Computed values

According to HSEsol, RbAuI3 in C2/m, no. 12 has a cell volume per atom of 40 A^3/atom. Measurements on RbAuI3 (C2/m) find a volume of 40.85 Å³/atom (295 K, diffraction).

According to r2SCAN+rVV10, Rb2CrI4 in P21/c, no. 14 has a mass per unit volume of 4.14 g/cm³, a formation energy ΔE_cp relative to the most competing phases of 30 meV per atom and an atomization energy per atom of 2.80 eV atom⁻¹.

At the HSE level, BaMnFe3O7 in Cc, no. 9 shows a formation energy of -2.0 eV atom⁻¹.

At the r2SCAN+U level, CsCrF6 in R-3, no. 148 shows a ΔE for F2 release of 1.55 eV per molecule and a first-stage gravimetric F2 release capacity of 6.4 %.